We ran SCAN on a Si(111) slab (12.6-Å-thick slab passivated with hydrogen) and found that its calculated energy gap is 1.24 eV. When bulk Si (diamond structure, Fd-3m) is measured, the band gap is 1.12 eV.
We ran PBE+D3(BJ) on an As2In3P(11-20) slab in P3m1 (film 6.4 angstroms in thickness) and found that its calculated energy gap is 0.50 eV. Experimentally, bulk As2In3P (alloy, F-43m) has a band gap of 0.7 eV (0 K, transmission edge and photoluminescence).
We ran PBE+D3(BJ) on the (010) surface of Ga2AlN3 in Imm2 (14.2 Å film) and found that its calculated energy gap is 2.18 eV. When Ga2AlN3 (alloy, P63mc) is measured, the band gap is 4.09 eV (film, photoluminescence peak).
When an ordered Sb2S1.5Te1.5(010) slab in C2/m (film 8.1 angstroms in thickness) is calculated with hybrid DFT (HSE06), the calculated energy gap is 1.32 eV.
We ran DFT (r2SCAN) on a freestanding sheet of HfSe3Sn2Te3 and found that its calculated energy gap is 0.00 eV.
We ran DFT-PBE on a ClMg2P(11-20) slab in P-6m2 (film 13.4 angstroms in thickness) and found that its calculated energy gap is 1.51 eV.
We ran r2SCAN+rVV10 on a freestanding sheet of rhombohedral Bi2Te3 in R-3m (1-layer slab) and found that its calculated energy gap is 1.29 eV. As measured, Bi2Te3 (R-3m) has a band gap of 0.5 eV (film, 1 layer, In situ ARPES).
We ran DFT (r2SCAN) on ordered Al0.25In0.75P0.25As0.5Sb0.25 in Amm2 and found that its calculated energy gap is 0.00 eV.
We ran revTPSS on a slab cut parallel to the (001) plane of InO4Ta (about 8 Å thick, with tellurium in place of the outermost oxygen) and found that its calculated energy gap is 0.25 eV.
We ran HSE06@PBE on orthorhombic O3SnSr in Pnma and found that its calculated energy gap is 3.04 eV. In the lab, it shows a band gap of 4.16 eV.
We ran HSE06@PBE on an α-Al2O3(10-11) slab in R-3c (film 7.9 angstroms in thickness) and found that its calculated energy gap is 5.50 eV. Experiment gives bulk Al2O3 (α (corundum), R-3c) a band gap of 9.0 eV (approximate value).
When a CsCl-type RuSi(110) slab in Pm-3m (film 6.1 angstroms in thickness) is calculated with DFT-PBE, the calculated energy gap is 0.00 eV. Measurements on bulk RuSi (P213) find a band gap of 0.26 eV (electrical transport).